Simulation summary

Q: What does PBEsol give for orthorhombic HfIn (No. 62)?
A: The D_calc is 11.13 g/cc, the ⟨d_NN⟩ is 2.826 Å, the lattice parameter a is 7.545 Å, the cell parameter along the b axis is 4.087 Å, the c-axis lattice parameter is 5.678 Å and the average distance from the In site to its 9 nearest neighbors is 2.945 Å.

Task: estimate the PBEsol result for orthorhombic ordered RbCl₀.₆Br₀.₄ (No. 71).
Answer: D_calc 3.108 g/cc, ⟨d_NN⟩ 3.291 Å, lattice parameter a 4.701 Å, cell parameter along the b axis 6.680 Å, c-axis lattice parameter 23.60 Å and average distance from the Rb site to its 6 nearest neighbors 3.335 Å

Q: What does LDA give for Cs2InBiF6 (Fm-3m)?
A: The D_calc is 5.580 g/cc, the ⟨d_NN⟩ is 2.478 Å, the lattice parameter a is 9.426 Å and the average distance from the In site to its 6 nearest neighbors is 2.480 Å.

Task: estimate the PBE result for monoclinic Zr₄CoNi₃Si₄ (No. 6).
Answer: D_calc 6.568 g/cc, ⟨d_NN⟩ 2.478 Å, lattice parameter a 6.491 Å, cell parameter along the b axis 3.814 Å, c-axis lattice parameter 7.274 Å and lattice angle β of the conventional cell 90.11 deg

Q: What does PBEsol give for monoclinic Au₂GeS₃ (No. 9)?
A: The D_calc is 7.255 g/cc, the lattice parameter a is 6.702 Å, the cell parameter along the b axis is 11.95 Å, the c-axis lattice parameter is 6.673 Å and the lattice angle β of the conventional cell is 105.5 deg.

Q: What does PBEsol give for trigonal MgGeO₂ (No. 156)?
A: The D_calc is 3.776 g/cc, the ⟨d_NN⟩ is 2.010 Å, the lattice parameter a is 3.279 Å, the c-axis lattice parameter is 18.27 Å and the average distance from the Ge site to its 4 nearest neighbors is 2.268 Å.

Task: estimate the PBE+D3(BJ) result for trigonal ordered GaTe₀.₂₅Se₀.₅S₀.₂₅ (No. 156) (P3m1-type order, 25% pairs of dissimilar atoms).
Answer: D_calc 4.940 g/cc, ⟨d_NN⟩ 2.473 Å, lattice parameter a 3.819 Å and c-axis lattice parameter 31.76 Å

Task: estimate the PBE result for bcc Pd.
Answer: D_calc 11.46 g/cc, ⟨d_NN⟩ 2.716 Å, lattice parameter a 3.136 Å and closest interatomic contact involving palladium 2.716 Å
Measurements on Pd (Fm-3m) find a density of 12.02 g/cm³ (at STP).

Q: What does PBEsol give for tetragonal CrZrHfN₃ (No. 107)?
A: The D_calc is 9.285 g/cc, the ⟨d_NN⟩ is 2.111 Å, the lattice parameter a is 3.144 Å, the c-axis lattice parameter is 13.16 Å and the average distance from the Zr site to its 6 nearest neighbors is 2.229 Å.

Task: estimate the PBEsol result for hexagonal NbAl₂ (No. 180).
Answer: D_calc 4.898 g/cc, ⟨d_NN⟩ 2.715 Å, lattice parameter a 4.978 Å, c-axis lattice parameter 6.961 Å and average distance from the Nb site to its 10 nearest neighbors 2.810 Å

Task: estimate the PBEsol result for hexagonal MoP (No. 194).
Answer: D_calc 7.450 g/cc, ⟨d_NN⟩ 2.442 Å, lattice parameter a 3.195 Å, c-axis lattice parameter 6.399 Å and average distance from the P site to its 6 nearest neighbors 2.442 Å
In experiments on MoP (hexagonal, P-6m2), the density is 7.34 g/cm³ (298 K).

Task: estimate the PBEsol result for hexagonal ZrSiC₂ (No. 186).
Answer: D_calc 4.507 g/cc, ⟨d_NN⟩ 1.951 Å, lattice parameter a 3.356 Å, c-axis lattice parameter 10.83 Å and average distance from the Zr site to its 4 nearest neighbors 2.135 Å

Task: estimate the PBEsol result for ZrSiO4 (P21).
Answer: D_calc 5.084 g/cc, ⟨d_NN⟩ 1.787 Å, lattice parameter a 5.000 Å, cell parameter along the b axis 4.803 Å, c-axis lattice parameter 5.028 Å and lattice angle β of the conventional cell 97.35 deg
Experiment gives ZrSiO4 (phase not stated) a density of 4.6 g/cm³ (tetragonal).

Q: What does rev-vdW-DF2 give for MgGe2SnSe5 (P3m1)?
A: The D_calc is 5.324 g/cc, the lattice parameter a is 3.996 Å and the Se-site bond distance averaged over the first neighbor shell is 2.829 Å.

Task: estimate the PBEsol result for tetragonal Gd₂CuO₄ (No. 139).
Answer: D_calc 8.371 g/cc, ⟨d_NN⟩ 2.118 Å, lattice parameter a 3.858 Å, c-axis lattice parameter 11.78 Å and average distance from the Gd site to its 4 nearest neighbors 2.260 Å
Experiment gives it a = 3.89, c = 11.8 Å (diffraction).

Task: estimate the PBEsol result for cubic ordered Al₀.₇₅In₀.₂₅P (No. 215) (-0.5% uniaxial strain parallel to [001]).
Answer: D_calc 3.078 g/cc, ⟨d_NN⟩ 2.395 Å, minimum distance from Al to its nearest neighbors 2.378 Å, first-shell Al bond distance (max.) 2.379 Å and average lateral strain 0.175 %

Q: What does r2SCAN give for hexagonal ordered Ba₀.₅Sr₀.₅MnO₃ (No. 187) (opposite spins on successive (0001) layers)?
A: The D_calc is 5.447 g/cc and the ⟨d_NN⟩ is 2.064 Å.

Task: estimate the PBEsol result for cubic In (No. 229).
Answer: D_calc 7.372 g/cc, ⟨d_NN⟩ 3.227 Å, lattice parameter a 3.726 Å and average distance from the In site to its 8 nearest neighbors 3.227 Å
In experiments on In (A6, I4/mmm), the density is 7.31 g/cm³ (298 K).

Q: What does PBE give for CsCl-type RuSi (Pm-3m)?
A: The D_calc is 8.472 g/cc, the ⟨d_NN⟩ is 2.543 Å, the lattice parameter a is 2.936 Å and the closest interatomic contact involving ruthenium is 2.543 Å.
In the lab, it shows a density of 8.5 g/cm³ (β, B2) and a = 2.909 Å (CsCl type).

Task: estimate the PBE+D3(BJ) result for trigonal ordered ReS₀.₅Se₁.₅ (No. 156).
Answer: D_calc 9.631 g/cc, ⟨d_NN⟩ 2.482 Å, lattice parameter a 3.180 Å, c-axis lattice parameter 12.63 Å and average distance from the Re site to its 6 nearest neighbors 2.502 Å

Task: estimate the r2SCAN result for monoclinic Cd₃S₂Se (No. 8).
Answer: D_calc 5.000 g/cc, ⟨d_NN⟩ 2.564 Å, lattice parameter a 15.58 Å, cell parameter along the b axis 4.224 Å, c-axis lattice parameter 10.04 Å and lattice angle β of the conventional cell 105.2 deg

Task: estimate the PBE result for cubic TiGe (No. 216).
Answer: D_calc 3.998 g/cc, ⟨d_NN⟩ 2.533 Å, lattice parameter a 5.850 Å and average distance from the Ti site to its 4 nearest neighbors 2.533 Å
Measurements on TiGe (orthorhombic, Pmm2) find a density of 5.86 g/cm³.

Q: What does PBE give for Ge11C (Cm)?
A: The D_calc is 5.140 g/cc, the ⟨d_NN⟩ is 2.333 Å, the lattice parameter a is 20.50 Å, the cell parameter along the b axis is 3.953 Å, the c-axis lattice parameter is 6.855 Å and the lattice angle β of the conventional cell is 109.3 deg.

Q: What does r2SCAN give for monoclinic ordered CdSe₀.₈₇₅Te₀.₁₂₅ (No. 12)?
A: The D_calc is 6.901 g/cc, the ⟨d_NN⟩ is 2.825 Å, the lattice parameter a is 14.07 Å, the cell parameter along the b axis is 8.136 Å, the c-axis lattice parameter is 7.043 Å and the lattice angle β of the conventional cell is 109.5 deg.